r2SCAN run on KAgAsCl6 (space group #5) (remark: without LO-TO splitting) finished: top zone-centre optical mode = 299 cm^-1
HSE06 run on SnTiGe2Te2 (space group #99), uniaxial [001] strain of -1.2% (remark: without LO-TO splitting) finished: top zone-centre optical mode = 232 cm^-1
r2SCAN run on InGaPSb (space group Pmm2), +1.5% uniaxial strain along [100] (remark: without LO-TO splitting) finished: top zone-centre optical mode = 314 cm^-1
PET-OMat-S (machine-learned potential) run on Co3N (space group P6322), -2.25% biaxial strain in the (11-20) plane, other dimensions held (remark: without LO-TO splitting) finished: top zone-centre optical mode = 596 cm^-1
GAM run on AlHBr (space group #71), same cell size and shape as TlHBr (remark: without LO-TO splitting) finished: top zone-centre optical mode = 4411 cm^-1
r2SCAN run on Ti3Au (space group P4/mmm), +1% biaxial strain in the (001) plane (remark: without LO-TO splitting) finished: top zone-centre optical mode = 280 cm^-1
PBEsol run on Al3InSi2O10 (space group #34) (remark: without LO-TO splitting) finished: top zone-centre optical mode = 1020 cm^-1
r2SCAN run on rock-salt MgSe (space group Fm-3m), +1.8% shear strain between [110] and [001] (remark: without LO-TO splitting) finished: top zone-centre optical mode = 184 cm^-1
r2SCAN+D3(BJ) run on MoPtS2Se2 (space group #187) (remark: without LO-TO splitting) finished: top zone-centre optical mode = 341 cm^-1
r2SCAN run on V5Si (space group #65) (remark: without LO-TO splitting) finished: top zone-centre optical mode = 396 cm^-1
r2SCAN run on MgGa2Se2Te2 (space group #5), +1% isotropic strain within the (100) plane (remark: without LO-TO splitting) finished: top zone-centre optical mode = 264 cm^-1
EAM (force field) run on TaCo2Al (space group #225), -0.75% isotropic strain within the (001) plane (remark: without LO-TO splitting) finished: top zone-centre optical mode = 279 cm^-1
PBEsol run on BaAs2P (space group #12) (remark: without LO-TO splitting) finished: top zone-centre optical mode = 421 cm^-1
r2SCAN run on AgInSnTe3Se (space group #1) (remark: without LO-TO splitting) finished: top zone-centre optical mode = 211 cm^-1
r2SCAN run on TaNb2Mn (space group #71) (remark: without LO-TO splitting) finished: top zone-centre optical mode = 276 cm^-1
PET-OMAD-S (machine-learned potential) run on W2B (space group #140), +4.5% [100] uniaxial strain, lateral dimensions fixed (remark: without LO-TO splitting) finished: top zone-centre optical mode = 525 cm^-1
PBEsol run on Ti2Ru3Ga (space group #123) (remark: without LO-TO splitting) finished: top zone-centre optical mode = 348 cm^-1
r2SCAN run on ZnBiInS4 (space group #74) (remark: without LO-TO splitting) finished: top zone-centre optical mode = 339 cm^-1
PBEsol run on Cu2GeSSe2 (space group #36) (remark: without LO-TO splitting) finished: top zone-centre optical mode = 320 cm^-1
PBEsol run on SiC (space group #136) (remark: without LO-TO splitting) finished: top zone-centre optical mode = 901 cm^-1; vs expt.: SiC (3-layer polytype, F-43m): highest zone-centre phonon 795 cm⁻¹ (Raman)
HSE06+D3 run on CdPSeS2 (space group #12) (remark: without LO-TO splitting) finished: top zone-centre optical mode = 580 cm^-1
PBEsol run on K5CuSb2 (space group R-3m) (remark: without LO-TO splitting) finished: top zone-centre optical mode = 245 cm^-1
PET-OMat-S (machine-learned potential) run on Ta2PtPd (space group Cmmm), +1.5% biaxial strain in the (001) plane (remark: without LO-TO splitting) finished: top zone-centre optical mode = 175 cm^-1
HISS run on Tl2H2I3Br (space group Fmm2), +0.5% biaxial strain in the (001) plane (remark: without LO-TO splitting) finished: top zone-centre optical mode = 1814 cm^-1
PBEsol run on BaWSe4 (space group #141), +2% isotropic strain within the (001) plane (remark: without LO-TO splitting) finished: top zone-centre optical mode = 316 cm^-1
r2SCAN+D3(BJ) run on CsLiOsO4 (space group #82) (remark: without LO-TO splitting) finished: top zone-centre optical mode = 899 cm^-1
PET-OMat-S (machine-learned potential) run on PbSi8C (space group #160) (remark: without LO-TO splitting) finished: top zone-centre optical mode = 721 cm^-1
PBEsol run on CdAg2SnTe4 (space group #121) (remark: without LO-TO splitting) finished: top zone-centre optical mode = 179 cm^-1
MACE-MPA-0 (machine-learned potential) run on BaIn2 (space group #74), -1.5% isotropic strain within the (001) plane (remark: without LO-TO splitting) finished: top zone-centre optical mode = 132 cm^-1
r2SCAN run on CuAsS (space group #164), -0.8% isotropic strain within the (10-10) plane (remark: without LO-TO splitting) finished: top zone-centre optical mode = 371 cm^-1
PBEsol run on Sr2SnO4 (space group #55) (remark: without LO-TO splitting) finished: top zone-centre optical mode = 583 cm^-1
PBEsol run on NaYOsH6 (space group F-43m), at 8 GPa (remark: without LO-TO splitting) finished: top zone-centre optical mode = 1985 cm^-1